Calculated properties

α-cristobalite GeO2 in P41212, +3% biaxial strain in the (110) plane / GGA-PBEsol / lowest optical phonon frequency at Γ (imaginary shown as negative): 65.91 cm-1 / average high-frequency dielectric constant: 2.917 / zero-frequency electronic refractive index (directional average): 1.708; vs experimental value: unstrained GeO2 (P42/mnm): electronic permittivity = 4.1 (in the basal plane); unstrained GeO2 (amorphous): refractive index = 1.607 (at 589 nm)
TiGe₂C₃ in P6₃mc, no. 186 / PET-MAD-S 1.6+D3(BJ) (machine-learned potential) / lowest optical phonon frequency at Γ (imaginary shown as negative): 60.09 cm-1 / isotropic average of the lattice thermal conductivity tensor at room temperature: 106.8 W/(m·K) / phonon thermal conductivity perpendicular to the c-axis at room temperature: 129.1 W/(m·K) / κL along the c axis at room temperature: 62.30 W/(m·K) / Tr(κL)/3 at room temperature with zero isotopic mass variance: 213.6 W/(m·K)
Cd2Ag3 in Immm, -4.5% uniaxial strain along [001] / r²SCAN / lowest optical phonon frequency at Γ (imaginary shown as negative): 39.52 cm-1
ScLi₂BO₄ in I-4, no. 82 / GGA-PBEsol / lowest optical phonon frequency at Γ (imaginary shown as negative): 194.3 cm-1
Pd₂SrAs₂ in I4/mmm, no. 139 / HSE / lowest optical phonon frequency at Γ (imaginary shown as negative): 37.10 cm-1
Ti4Ta4Se3S in I4mm / r²SCAN+D3(BJ) / lowest optical phonon frequency at Γ (imaginary shown as negative): 76.53 cm-1
InAl₂PBi₂ in P3m1, no. 156 / GGA-PBEsol / lowest optical phonon frequency at Γ (imaginary shown as negative): 22.45 cm-1
AuAg₂Na₃F₆ in C2/m, no. 12, +1.6% biaxial strain in the (001) plane, other dimensions held / GGA-PBEsol / lowest optical phonon frequency at Γ (imaginary shown as negative): 17.94 cm-1 / average high-frequency dielectric constant: 3.393 / zero-frequency electronic refractive index (directional average): 1.842
NbNiCo4 in F-43m / HSE (remark: doubtful: the run may have ended in a false, metastable or unconverged electronic or spin state) / lowest optical phonon frequency at Γ (imaginary shown as negative): -487.0 cm-1
Gd2Co2Si5Ge in Amm2 / PET-OMat-S (machine-learned potential) / lowest optical phonon frequency at Γ (imaginary shown as negative): 94.75 cm-1
Cu₄CsP₃ in R-3m, no. 166 / r²SCAN / lowest optical phonon frequency at Γ (imaginary shown as negative): 51.25 cm-1
PbCsSb in P6₃mc, no. 186 / GGA-PBEsol / lowest optical phonon frequency at Γ (imaginary shown as negative): 25.29 cm-1
AgPt₆Mg in Fm-3m, no. 225 / PET-OMAD-S (machine-learned potential) / lowest optical phonon frequency at Γ (imaginary shown as negative): 92.94 cm-1
B2 NiMn in Pm-3m, +1.5% uniaxial strain along [111] / HISS / lowest optical phonon frequency at Γ (imaginary shown as negative): 244.8 cm-1
Ti₂SiGe in Amm2, no. 38 / GGA-PBEsol / lowest optical phonon frequency at Γ (imaginary shown as negative): 144.4 cm-1 / electron-phonon mass enhancement parameter λ: 0.133 / electron mean free path λ (300 K): 14.23 nm
In2Ga4As3Sb3 in P3m1 / r²SCAN / lowest optical phonon frequency at Γ (imaginary shown as negative): 28.94 cm-1 / isotropic average of the lattice thermal conductivity tensor at room temperature: 15.36 W/(m·K) / phonon thermal conductivity perpendicular to the c-axis at room temperature: 17.31 W/(m·K) / Tr(κL)/3 at room temperature with zero isotopic mass variance: 15.52 W/(m·K)
w-aluminium nitride, +2.25% shear strain between [0001] and [11-20] / GGA-PBEsol / lowest optical phonon frequency at Γ (imaginary shown as negative): 235.2 cm-1 / average high-frequency dielectric constant: 4.567 / zero-frequency electronic refractive index (directional average): 2.137; vs experimental value: unstrained AlN (P63mc): electronic permittivity = 4.6; unstrained AlN (wurtzite, P63mc): refractive index = 2.2 (300 K)
TiBaP₂S₈ in P-3, no. 147, +4.5% biaxial strain in the (0001) plane, other dimensions held / GGA-PBEsol / lowest optical phonon frequency at Γ (imaginary shown as negative): 37.17 cm-1
stannous telluride in Pnma, no. 62, -2% biaxial strain in the (100) plane / rVV10 / lowest optical phonon frequency at Γ (imaginary shown as negative): 11.83 cm-1
Ga₃CuAs₂Te₂ in P-4m2, no. 115, +1% biaxial strain in the (110) plane / PET-OMat-S+D3(BJ) (machine-learned potential) / lowest optical phonon frequency at Γ (imaginary shown as negative): 48.85 cm-1
tantalum monoarsenide in I4₁md, no. 109 / SevenNet-0+D3(BJ) (machine-learned potential) / lowest optical phonon frequency at Γ (imaginary shown as negative): 83.84 cm-1
CdMgO₂ in R3m, no. 160, at 4 GPa / AM05 / lowest optical phonon frequency at Γ (imaginary shown as negative): 77.67 cm-1
Pb5C2Ge3 in Cm / GGA-PBEsol / lowest optical phonon frequency at Γ (imaginary shown as negative): 28.86 cm-1
ZnCu₂SiO₄ in C2/m, no. 12 / r²SCAN / lowest optical phonon frequency at Γ (imaginary shown as negative): 115.8 cm-1 / isotropic average of the lattice thermal conductivity tensor at room temperature: 15.19 W/(m·K) / Tr(κL)/3 at room temperature with zero isotopic mass variance: 15.51 W/(m·K)